First-principles data

C5H6IN3O2 [P212121] was studied in HSE06+D3(BJ), where its theoretical band gap equals 2.6 eV. Measurements on C5H6IN3O2 (P212121) find an optical gap of 2.53 eV (UV-Vis transmission cutoff). YCoAlGa [Cmc21] was studied in HSE06, where its theoretical band gap equals 0.0 eV. Within HSE06, MnFePt6Ni [Fmm2] is found to have a theoretical band gap of 0.0 eV. P3AsS6 [P21/m] (on the lattice of Sb3AsS6) was studied in rev-vdW-DF2 (remark: doubtful: the gap is so narrow that the bands may be crossed or inverted), where its theoretical band gap equals 0.0 eV. B20 chromium monosilicide was studied in MN12-SX, where its theoretical band gap equals 0.0 eV. Measurements on it find a band gap of 0 eV (metallic, no gap). Within r²SCAN, Al4NP2Sb [Amm2] ([010], [001] shear strain component = +4.5%) is found to have a theoretical band gap of 0.0 eV. Zr3PbO [Cmcm] was studied in AM05, where its theoretical band gap equals 0.0 eV. ZnCu2In2S5 [P1] was studied in v2-sregTM (remark: doubtful: the gap is so narrow that the bands may be crossed or inverted), where its theoretical band gap equals 0.0 eV. hexagonal gallium monophosphide (at p = 2 GPa) was studied in HSE06, where its theoretical band gap equals 2.2 eV. Experimentally, GaP (P63mc) has a band gap of 2.19 eV (nanostructure, film, 10 K, photoluminescence excitation). Within PBEsol, Pd2AuAgSn4 [P-3m1] (on the lattice of Pd2AuCuSn4) is found to have a theoretical band gap of 0.0 eV. YLu2Sc3Pd6 [Immm] was studied in HSE06, where its theoretical band gap equals 0.0 eV. Within rev-vdW-DF2, SnPt2Se6 [C2/m] (uniaxial strain ε = +1% along [010]) is found to have a theoretical band gap of 0.3 eV. Within r2SCAN+rVV10, ordered PbHgS0.5Se1.5 [R3m] is found to have a theoretical band gap of 0.4 eV. Sc5AlGaN7 [R3m] ((0001)-plane biaxial strain: -1.5%, cell clamped out of plane) was studied in HSE06, where its theoretical band gap equals 1.2 eV. Within HSE06, HfFePd6 [P4/mmm] (-0.8% equibiaxial strain in (001)) is found to have a theoretical band gap of 0.0 eV. Within LC-ωPBE, Ag6AsPO8 [R3] ((10-10)-plane biaxial strain: -4.5%, cell clamped out of plane) is found to have a theoretical band gap of 7.0 eV. Ir7Hg [Fm-3m] (keeping the Ir7In lattice) was studied in HSE06, where its theoretical band gap equals 0.0 eV. Within PBEsol, BaCu2SnGe [I4mm] (+1.2% equibiaxial strain in (001)) is found to have a theoretical band gap of 0.0 eV. ordered Mg0.2Hg0.4Zn0.4S [C2221] was studied in HSE06, where its theoretical band gap equals 1.8 eV. Within HSE06, Sr2Sc2O5 [P4/mmm] is found to have a theoretical band gap of 3.5 eV. Within DD-RSH-CAM, C4H15B11Br6Pb [P-1] is found to have a theoretical band gap of 6.5 eV. Within AM05, Ca2GeSe4 [Cmmm] (keeping the Ca2SnSe4 lattice) is found to have a theoretical band gap of 0.0 eV. Ru2B3 [P63/mmc] was studied in r2SCAN-L, where its theoretical band gap equals 0.0 eV. Hf4InC2Sb [P-6m2] (at p = 5 GPa) was studied in PBEsol, where its theoretical band gap equals 0.0 eV.